{"compound": "AlNdH₆", "space_group": "No. 166", "method": "PET-OMat-S (machine-learned potential)", "volume per atom [A^3/atom]": 9}
{"compound": "AgBaSeF", "space_group": "No. 129", "method": "DFT-r2SCAN", "volume per atom [A^3/atom]": 22}
{"compound": "Sn2Ge8Se3S3Te4", "space_group": "Amm2", "method": "PET-MAD-S 1.6 (machine-learned potential)", "volume per atom [A^3/atom]": 25}
{"compound": "AlCo₃", "space_group": "No. 225", "method": "MACE-MPA-0 (machine-learned potential)", "volume per atom [A^3/atom]": 12}
{"compound": "Mg₈SiGe₃", "space_group": "No. 221", "method": "vdW-DF", "volume per atom [A^3/atom]": 23}
{"compound": "Ga₂SiGeO₆", "space_group": "No. 157", "method": "DFT-r2SCAN", "volume per atom [A^3/atom]": 12}
{"compound": "In₅PAs₄", "space_group": "No. 139", "method": "MACE-MPA-0 (machine-learned potential)", "volume per atom [A^3/atom]": 23}
{"compound": "GeSc₂Te₄", "space_group": "No. 82", "method": "B3PW91", "volume per atom [A^3/atom]": 38}
{"compound": "Mo3MnRu2", "space_group": "P4/mmm", "method": "MACE-MPA-0 (machine-learned potential)", "volume per atom [A^3/atom]": 14}
{"compound": "ZnCu₂GeS₂Se₂", "space_group": "No. 31", "method": "WC", "volume per atom [A^3/atom]": 20}
{"compound": "Pt₂HfS₆", "space_group": "No. 148", "method": "rVV10", "volume per atom [A^3/atom]": 21}
{"compound": "Ni₂PtPd₅Co₄", "space_group": "No. 1", "method": "DFT-r2SCAN", "volume per atom [A^3/atom]": 13}
{"compound": "half-Heusler AuMnSb", "method": "LAK", "volume per atom [A^3/atom]": 23, "observed": "volume = 21.58 Å³/atom (diffraction)"}
{"compound": "InAl5Sb6", "space_group": "Pm", "method": "DFT (LDA)", "volume per atom [A^3/atom]": 29}
{"compound": "ZnMg₃Se₄", "space_group": "No. 121", "method": "DFT-HSE06", "volume per atom [A^3/atom]": 25}
{"compound": "Sn₃Fe₅", "space_group": "No. 65", "method": "SevenNet-l3i5 (machine-learned potential)", "remark": "doubtful: it relaxed to a cell whose proportions differ from the given one's by over 8%", "volume per atom [A^3/atom]": 15}
{"compound": "TiCu2Ag6", "space_group": "Immm", "method": "PET-OMat-S (machine-learned potential)", "volume per atom [A^3/atom]": 16}
{"compound": "Al₄NiPtAgIr", "space_group": "No. 38", "method": "DFT-r2SCAN", "volume per atom [A^3/atom]": 14}
{"compound": "In₂TeS₄", "space_group": "No. 87", "method": "DFT-PBEsol", "volume per atom [A^3/atom]": 25}
{"compound": "CuAg₂Co", "space_group": "No. 160", "method": "PET-OMat-S (machine-learned potential)", "volume per atom [A^3/atom]": 15}
{"compound": "AlZr₅", "space_group": "No. 189", "method": "DFT-r2SCAN", "volume per atom [A^3/atom]": 22}
{"compound": "InScSi₂O₇", "space_group": "No. 74", "method": "DFT-r2SCAN", "volume per atom [A^3/atom]": 9}
{"compound": "Tl₂WMoO₈", "space_group": "No. 71", "method": "MACE-MPA-0 (machine-learned potential)", "volume per atom [A^3/atom]": 14}
{"compound": "IrCu₃Ag₂Ni", "space_group": "No. 8", "method": "MACE-MPA-0 (machine-learned potential)", "volume per atom [A^3/atom]": 14}